| formula | space group | case | theory | remark | result | experiment |
|---|---|---|---|---|---|---|
| LiIn | R-3m | - | PBEsol | - | ρ_calc 4.877 g/cm3; average nearest-neighbor distance ⟨d_NN⟩ 3.005 angstrom; a-axis length 3.168 angstrom; c-axis lattice parameter 14.31 angstrom; average distance from the In site to its 12 nearest neighbors 3.087 angstrom | LiIn (Fd-3m): density = 5.158 g/cm³ (single crystal, 293 K) |
| orthorhombic MgCuPCl | Pmm2, #25 | +1.5% axial strain in the [100] direction | PBE | - | DOS near E_F (about ±0.2 eV) 0.271 states/eV per atom; mean carrier speed at the Fermi energy 4.595 10⁵ m/s; strain energy 0.725 meV atom⁻¹; stress along the uniaxial loading direction (positive for tension) 0.755 GPa | - |
| monoclinic NbTi3O8 | P2/m, #10 | - | r2SCAN | doubtful | DOS near E_F (about ±0.4 eV) 0.316 states/eV per atom | - |
| orthorhombic ordered Ge0.25Si0.75 | Pmn21, #31 | +1.5% biaxial strain parallel to (010) | GFN1-xTB (tight binding) | - | strain energy 4.997 meV atom⁻¹; average of the two in-plane principal stresses (tension taken as positive) 2.317 GPa | - |
| trigonal GaAl2P3 | P3m1, #156 | -0.5% biaxial strain parallel to (11-20) | PET-OMAD-S (machine-learned potential) | - | strain energy 0.513 meV atom⁻¹; average of the two in-plane principal stresses (tension taken as positive) -0.818 GPa | - |
| W2Se | P4/nmm | - | PBE+D3(BJ) | - | V/N 17.2 A^3/atom | - |
| orthorhombic MnFe2PtNi8 | Pmmm, #47 | - | LDA | - | V/N 10.8 A^3/atom | - |
| In2Ga2N3As | Pmm2 | +0.5% biaxial strain in the (100) plane | PBEsol | - | V/N 15.9 A^3/atom | - |
| rhombohedral ordered Cs0.5K0.5Cl | R-3m, #166 | +1% biaxial strain parallel to (0001) | PBE | - | strain energy 0.271 meV atom⁻¹; average of the two in-plane principal stresses (tension taken as positive) 0.196 GPa | - |
| tetragonal Fe6GaSn | P4/mmm, #123 | P = 15 GPa | PBE | - | net magnetic moment μ 1.62 μB/atom | - |
| tetragonal HfZr2SiO8 | I-4, #82 | - | r2SCAN | doubtful: it includes the strain energy of another functional's geometry | ΔE_f -3.62 eV atom⁻¹ | - |
| tetragonal HfVO4 | I-4m2, #119 | magnetic ordering: ferromagnetic | RPBE | - | net magnetic moment μ 0.17 μB/atom | - |
| half-Heusler ScAuSn | - | - | WC | doubtful: the gap is so narrow that the bands may be crossed or inverted | computed energy band gap 0.12 eV | - |
| monoclinic VPtSe2Te2 | P2/m, #10 | - | HSEsol | - | maximum spin magnetic moment on a single atom 1.887 μ_B | - |
| tetragonal PtPdSi | P42/mmc, #131 | - | PBE | - | DOS near E_F (about ±0.4 eV) 0.378 states/eV per atom; energy difference ΔE with respect to the F-43m ordered configuration 4.193 meV atom⁻¹ | - |
| trigonal ordered WS0.5Se1.5 | P3m1, #156 | -1% axial strain in the [1-100] direction | vdW-DF-C09 | doubtful | electron effective mass m* 0.48 m_0 | - |
| rhombohedral Ge3C | R3m, #160 | P = 4 GPa | LDA | - | density of states at the Fermi energy 0.154 states/eV per atom; mean carrier speed at the Fermi energy 5.814 10⁵ m/s | - |
| isoferroplatinum (Pt3Fe) | - | - | PBEsol | not the ground state | V/N 14.3 A^3/atom | volume = 14.42 Å³/atom (diffraction) |
| rhombohedral ordered Sn0.25Si0.25Ge0.5 | R3m, #160 | +0.8% axial strain in the [0001] direction | revTPSS | - | V/N 25.2 A^3/atom | - |
| rhombohedral ZrNb3C4 | R-3m, #166 | +2% biaxial strain parallel to (0001) | PBE+rVV10L | - | DOS near E_F (about ±0.2 eV) 0.342 states/eV per atom | - |
| InAlO3 | P63/mmc | - | HSE06 | - | computed energy band gap 4.01 eV | - |
| tetragonal PtHg2 | P4/mmm, #123 | -1.5% axial strain in the [110] direction | PET-MAD-S 1.6 (machine-learned potential) | - | V/N 22.3 A^3/atom | unstrained PtHg2 (P4/mmm): volume = 21.33 Å³/atom (diffraction) |
| WO3 | Pm-3m | - | LDA | - | compression modulus 261 GPa | WO3 (P21/c): bulk modulus = 27 GPa |
| rhombohedral Zr2Rh4AlSb | R-3m, #166 | -1% biaxial strain parallel to (0001) | r2SCAN | - | DOS near E_F (about ±0.2 eV) 0.353 states/eV per atom; strain energy 2.765 meV atom⁻¹; average of the two in-plane principal stresses (tension taken as positive) -2.730 GPa | - |